Calculated properties

Calculations on monoclinic Sb₄SSeTe₄ (C2/m, no. 12) with PBE+D3(BJ) yield a V/N of 29.2 Å³ per atom.

With PBEsol, we obtain for B2 TiRu (Pm-3m, no. 221) a V/N of 14.1 Å³ per atom. In the lab, it shows a volume of 14.47 Å³/atom (diffraction).

Calculations on monoclinic NbMoReS₆ (Cm, no. 8) with PBE+D3(BJ) yield a V/N of 17.5 Å³ per atom.

Calculations on CuAl4 (Immm) with EAM (force field) yield a V/N of 14.3 Å³ per atom.

With MACE-MPA-0 (machine-learned potential), we obtain for tetragonal stannic sulfide (I-42d, no. 122) a V/N of 29.7 Å³ per atom.

Calculations on cubic potassium chlorostannate (Fm-3m, no. 225) with PBEsol yield a V/N of 27.3 Å³ per atom. Experimentally, K2SnCl6 (Fm-3m) has a volume of 27.45 Å³/atom (diffraction).

Calculations on rhombohedral Li₄TaNb₃O₁₂ (R3, no. 146) with PBEsol yield a V/N of 10.5 Å³ per atom.

Calculations on monoclinic Ni₂Cu₃ (C2/m, no. 12) with PBEsol yield a V/N of 10.9 Å³ per atom.

Calculations on Ge7C (P-43m) with PET-OMAD-S (machine-learned potential) yield a V/N of 19.6 Å³ per atom.

With PBE, we obtain for orthorhombic Cd₃ZnSe₂Te₂ (Cmm2, no. 35) a V/N of 31.0 Å³ per atom.

With PBE+D3(BJ), we obtain for monoclinic Ga2S3 (Cc) a V/N of 21.3 Å³ per atom. As measured, it has a volume of 21.34 Å³/atom (294 K, diffraction).

With PET-MAD-S 1.6 (machine-learned potential), we obtain for orthorhombic HfMo₂Nb₂C₅ (Imm2, no. 44) a V/N of 11.1 Å³ per atom.

Calculations on phenacite-type trigermanium tetranitride with PET-OMat-S (machine-learned potential) yield a V/N of 12.7 Å³ per atom.

Calculations on monoclinic CuAl₃ (C2/m, no. 12) with PBEsol yield a V/N of 14.7 Å³ per atom.

Calculations on monoclinic MgZn₃O₄ (Pm, no. 6) with LDA yield a V/N of 11.5 Å³ per atom.

Calculations on trigonal CdGeI₆ (P312, no. 149) with PBE+D3(BJ) yield a V/N of 36.8 Å³ per atom.